{"compound": "YBa2Cu3O7", "space_group": "Pmmm", "experimental value": "formation enthalpy = -2660 kJ/mol (solution calorimetry)", "method": "MACE-MPA-0 (machine-learned potential)", "heat of formation [eV/atom]": -1.9}
{"compound": "V3Hf3C4", "space_group": "P3m1", "method": "r2SCAN", "heat of formation [eV/atom]": -0.6}
{"compound": "ordered Ga0.625Al0.375S", "space_group": "P3m1", "method": "PET-MAD-S 1.6+D3(BJ) (machine-learned potential)", "frequency of the lowest Γ-point optical mode (negative values denote imaginary frequencies) [cm-1]": 15.76}
{"compound": "ZnBe2Cd2Te5", "space_group": "R3m", "method": "r2SCAN", "reciprocal of the direction-averaged inverse hole effective mass [m_e]": 0.322}
{"compound": "ordered Sb2Se1.5S1.5", "space_group": "Pmn21", "method": "PBE+D3(BJ)", "lattice constant a [Å]": 3.916, "unit cell dimension b [Å]": 11.48, "c-axis length [Å]": 11.13, "mass density [g/cm3]": 5.442, "average nearest-neighbour interatomic distance [Å]": 2.601, "shortest center-to-vertex distance in the Se coordination polyhedron [Å]": 2.639}
{"compound": "NaLaZr2O6", "space_group": "P4/mmm", "method": "HSE06", "calculated smallest direct gap [eV]": 4.889}
{"compound": "Pb2SnO3", "space_group": "P21/m", "system": "-3.6% uniaxial strain along [100]", "method": "LDA", "E_strained − E_unstrained [meV per atom]": 1.783, "uniaxial stress (+ tensile, − compressive) [GPa]": -0.887}
{"compound": "Cu5Pd", "space_group": "C2/m", "system": "-0.8% biaxial strain in the (010) plane", "method": "PBE", "cell volume per atom [A^3/atom]": 13}
{"compound": "ordered Ge0.5Si2.5N4", "space_group": "I-4", "system": "+1% biaxial strain in the (001) plane", "method": "MACE-MPA-0 (machine-learned potential)", "cell volume per atom [A^3/atom]": 10}
{"compound": "HfTi2Sr3O9", "space_group": "P4/mmm", "method": "PBE", "reciprocal of the direction-averaged inverse hole effective mass [m_e]": 1.443}
{"compound": "Fe2MnSi", "space_group": "Fm-3m", "experimental value": "volume = 10.92 Å³/atom (diffraction)", "method": "SevenNet-0 (machine-learned potential)", "cell volume per atom [A^3/atom]": 11}
{"compound": "Al3V2C4", "space_group": "P63/mmc", "method": "PBE", "cell volume per atom [A^3/atom]": 10}
{"compound": "Zr3Ta2", "space_group": "P3m1", "method": "EAM (force field)", "remark": "doubtful: it relaxed to a cell whose proportions differ from the given one's by over 8%; without LO-TO splitting", "highest optical phonon frequency at Γ [cm-1]": 191}
{"compound": "FeLi2Se3", "space_group": "C2/m", "method": "PBEsol", "mean Se-site bond distance (CN = 6) [Å]": 2.601}
{"compound": "scandium sesquioxide (Sc2O3)", "space_group": "R-3c", "experimental value": "Sc2O3 (Ia-3): volume = 11.96 Å³/atom (diffraction)", "method": "CHGNet 0.3.0 (machine-learned potential)", "cell volume per atom [A^3/atom]": 12}
{"compound": "Y2GeSiO7", "space_group": "Cm", "system": "+0.75% uniaxial strain along [001]", "method": "PBE", "E_strained − E_unstrained [meV per atom]": 0.230, "uniaxial stress (+ tensile, − compressive) [GPa]": 0.826}
{"compound": "AlIn3NAs3", "space_group": "P3m1", "method": "GFN1-xTB (tight binding)", "cell volume per atom [A^3/atom]": 23}
{"compound": "NiPtGe2", "space_group": "P21/m", "method": "MACE-MPA-0 (machine-learned potential)", "cell volume per atom [A^3/atom]": 15}
{"compound": "ordered Cd0.25Hg0.25Zn0.5S", "space_group": "Cm", "system": "-2% biaxial strain in the (100) plane", "method": "Stillinger-Weber (force field)", "E_strained − E_unstrained [meV per atom]": 8.031, "average in-plane stress (tensile positive) [GPa]": -2.828}
{"compound": "WTiGe2Si2", "space_group": "Amm2", "method": "PBE", "cell volume per atom [A^3/atom]": 15}
{"compound": "scandium orthotantalate (ScTaO4)", "space_group": "P-4m2", "method": "PBE", "remark": "without LO-TO splitting", "highest optical phonon frequency at Γ [cm-1]": 663}
{"compound": "ordered Mg0.75Zn0.25O", "space_group": "P4/mmm", "method": "HSE06@PBE", "calculated band gap Eg [eV]": 4.3}
{"compound": "SnMo3S8", "space_group": "P-6m2", "method": "GFN1-xTB (tight binding)", "remark": "doubtful: it relaxed to a cell whose proportions differ from the given one's by over 8%", "calculated smallest direct gap [eV]": 1.134}
{"compound": "lithium bismuthate (LiBiO3)", "space_group": "C2/m", "method": "PBEsol", "cell volume per atom [A^3/atom]": 14}
{"compound": "Ga4CaO7", "space_group": "C2/c", "system": "+2% biaxial strain in the (001) plane", "experimental value": "unstrained Ga4CaO7 (C2/c): volume = 13.36 Å³/atom (diffraction)", "method": "PET-OMAD-S+D3(BJ) (machine-learned potential)", "cell volume per atom [A^3/atom]": 14}
{"compound": "AlGa2PAs2", "space_group": "I-4m2", "system": "+2% biaxial strain in the (001) plane", "method": "optB88-vdW", "calculated band gap Eg [eV]": 0.7}
{"compound": "ordered Sn0.125Si0.375Ge0.5", "space_group": "P-43m", "system": "-1% biaxial strain in the (001) plane", "method": "HSE06@PBE", "calculated smallest direct gap [eV]": 0.684}
{"compound": "Bi2S3", "system": "sheet, +3.6% biaxial strain in its plane", "method": "PBE+D3", "calculated band gap Eg [eV]": 0.8}
{"compound": "tungsten triselenide (WSe3)", "space_group": "P4/ncc", "method": "GFN1-xTB (tight binding)", "remark": "doubtful: it relaxed to a cell whose proportions differ from the given one's by over 8%", "frequency of the lowest Γ-point optical mode (negative values denote imaginary frequencies) [cm-1]": 18.55}
{"compound": "AsP2", "space_group": "Pa-3", "method": "PBE+D3(BJ)", "cell volume per atom [A^3/atom]": 18}
{"compound": "manganese distannide (MnSn2)", "space_group": "I4/mcm", "method": "PBE", "frequency of the lowest Γ-point optical mode (negative values denote imaginary frequencies) [cm-1]": 87.84}
{"compound": "Cd3F2Br2Cl2", "space_group": "Fmmm", "system": "+1% uniaxial strain along [001]", "method": "PBE", "E_strained − E_unstrained [meV per atom]": 0.181, "uniaxial stress (+ tensile, − compressive) [GPa]": 0.291}